| Crystal | Space group | Case | observed | Method | Remark | Theoretical band-gap energy [eV] |
|---|---|---|---|---|---|---|
| C2H2BClF3N | P-1 | pressure: 1 GPa | - | M06-SX | - | 6.8 |
| Au3Cu3Ga2 | Pmmm | - | - | WC | - | 0.0 |
| SrRu2O6 | P-31m | +1.5% biaxial strain parallel to (11-20) | unstrained SrRu2O6 (P-31m): band gap = 0.4 eV (single crystal, 10 K, Ru L3 RIXS) | DFT-PBEsol | - | 0.0 |
| Na3Ba3Sb2Bi | P-62m | +2.4% shear strain between [11-20] and [0001] | - | DD-r2SCANH | - | 1.5 |
| TaCl3Br | C2/m | - | - | GW (G0W0 from HSE06) | - | 3.0 |
| SrMnIrAs2 | F222 | [001] axis strained uniaxially by +1.6% | - | DFT-PBEsol | - | 0.0 |
| SrAg2S2 | I4_1/amd | - | - | HLE17 | - | 2.7 |
| TiFe2Si3 | Cmmm | - | - | vdW-DF2 | - | 0.0 |
| Mo3Au2 | I4/mmm | in the Nb3Au2 lattice | - | HISS+SOC | - | 0.0 |
| Cu5Sn | R32 | - | Cu5Sn (phase not stated): band gap = 0 eV (metallic, no gap) | optB88-vdW | - | 0.0 |
| TiMnPtTl | F-43m | - | - | DFT-HSE06 | doubtful | 0.0 |
| V3Se | I-42m | - | - | DFT-HSE06 | - | 0.0 |
| Cu2ScAlSe4 | I-42m | - | - | DFT-PBEsol | - | 1.2 |
| rutile magnesium fluoride | P4_2/mnm | +3% biaxial strain in (110), no Poisson relaxation | unstrained MgF2 (P42/mnm): band gap = 12.4 eV (reflectance) | DD-r2SCANH | - | 13.2 |
| TaPd6Al | P4/mmm | [001] axis strained uniaxially by +1% | - | DFT-HSE06 | - | 0.0 |
| TaCu6Al5 | Cmmm | +1.6% biaxial strain parallel to (001) | - | mBEEF | - | 0.0 |